Task: estimate the LDA result for a two-dimensional structure of CGePbTe (space group P3m1) (3 ML).
Answer: WF 3.66 eV

Task: estimate the vdW-DF result for a Cu_i⁰ center in S2Se2SnTi (space group P3m1) (24-atom supercell, referenced to the pure elements) (remark: doubtful: it includes the strain energy of another functional's geometry).
Answer: formation energy 0.46 eV

Task: estimate the GGA-PBEsol result for the (110) surface plane of CaF2-type CoSi2 (9.4-Å-thick slab).
Answer: WF 4.93 eV
Experimentally, CoSi2 (Fm-3m) has a work function of 4.77 eV (photoemission in ultrahigh vacuum).

Task: estimate the GGA-PBEsol result for the (11-20) surface plane of ordered In0.5Al0.5P0.5Sb0.5 (space group R3m) (8.4-Å-thick slab).
Answer: surface formation energy 0.39 J m-2

Task: estimate the GGA-PBEsol result for the (11-20) surface of SrAlSnH (space group P3m1) (4.5 Å film).
Answer: VBM depth below vacuum 3.78 eV

Task: estimate the AM05 result for spinel LiS4Ti2.
Answer: atomic volume 18.3 A^3/atom

Task: estimate the r²SCAN result for a Ta_Zr center in CoNiSi2Zr (space group I-4m2) (site fraction 1/5).
Answer: density of states within about 0.4 eV of the Fermi energy 0.442 states/eV per atom, spin polarization near the Fermi level 3.46 % and maximum atom-resolved spin moment 0.820 Bohr magnetons

Task: estimate the r²SCAN result for As substituting for S in KYS2 (space group R-3m) (25% As).
Answer: unit-cell parameter a 4.012 Å, length of lattice vector c 22.96 Å, mean distance between the dopant and its 3 nearest neighbours 2.978 Å and per-atom volume change ΔV/V0 3.078 %

Task: estimate the r²SCAN result for As2Ga3Sb (space group P3m1).
Answer: unit-cell parameter a 4.123 Å and length of lattice vector c 20.21 Å

Task: estimate the r²SCAN result for a H_i⁰ center in ordered W0.75Mo0.25Si2 (space group C2/m) (supercell size: 36 atoms).
Answer: largest displacement magnitude among host-lattice atoms 0.147 Å

Task: estimate the MACE-MPA-0+D3(BJ) (machine-learned potential) result for Ag4OS7Si2Zn2 (space group P1).
Answer: G_Hill 14.83 GPa, isotropic Young's modulus in the Voigt–Reuss–Hill (VRH) scheme 40.80 GPa, frequency of the highest optical mode at Γ in the computed cell 788.8 cm-1, mixing energy relative to Ag2ZnSiO4 and Ag2ZnSiS4 in the Pc structure 26.02 meV per atom, VRH Poisson's ratio 0.376 and isotropic aggregate VP 4.031 km/s

Q: What does GGA-PBEsol give for a (0001)-oriented film of Co (approximately 12 Å thick, with Ir on the outermost Co sites)?
A: The WF is 5.54 eV.

Q: What does GGA-PBE give for a V_Sb⁰ center in a sheet of BSb (32-atom host supercell, B-rich regime) (remark: doubtful: it includes the strain energy of another functional's geometry)?
A: The formation energy is 2.06 eV.

Q: What does rVV10 give for a Cu_Mn center in FeH4MnO4 (space group P2/m) (site fraction 1/4) (remark: not the ground state)?
A: The ΔE_sub is 1.47 eV.

Task: estimate the LDA result for a sheet of Mn2SeTe (space group P4mm) (1 layer).
Answer: magnetization M 0.70 μ_B/atom

Q: What does r²SCAN give for alpha-F2HK (space group I4/mcm)?
A: The unit-cell parameter a is 5.607 Å, the length of lattice vector c is 6.704 Å, the ρ_calc is 2.461 g/cm3, the avg. NN distance rNN is 1.538 Å and the shortest interatomic distance is 1.141 Å.
In the lab, F2HK (I4/mcm) shows a = 5.67, c = 6.81 Å (tetragonal) and a density of 2.37 g/cm³.

Q: What does LDA give for the (001) surface plane of Al2CoRu (space group P21) (9.3-Å-thick slab)?
A: The WF is 4.76 eV.

Q: What does LDA give for the (001) surface of MnS2 (space group Pa-3) (5.5 Å film) (remark: doubtful)?
A: The density of states within about 0.2 eV of the Fermi energy is 0.245 states/eV per atom and the spin polarization near the Fermi level is -89.14 %.

Task: estimate the LDA result for a sheet of MoReS4 (space group Cm) (1 layer).
Answer: ΔEf -0.81 eV per atom

Task: estimate the r2SCAN+D3(BJ) result for a sheet of 1T-TiTe2 (space group P-3m1) (1 layer).
Answer: avg. NN distance rNN 2.769 Å, geometric thickness (center to center of the outermost atoms) 3.434 Å and unit-cell parameter a 3.762 Å

Q: What does HSE03 give for a sheet of ZrSe2?
A: The VBM depth below vacuum is 5.92 eV.

Task: estimate the GGA-PBE result for the (10-10) surface plane of MnSe (space group P63/mmc) (9.8-Å-thick slab) (remark: not the ground state).
Answer: magnetization M 2.07 μ_B/atom

Task: estimate the GGA-PBEsol result for vanadium on the tin site (site 1 of 2) in ordered Mg0.5Cd0.5SnO3 (space group R3) (site fraction 1/8).
Answer: ΔE_sub -1.49 eV

Task: estimate the GGA-PBE result for CNNaO (space group Cm).
Answer: atomic volume 14.9 A^3/atom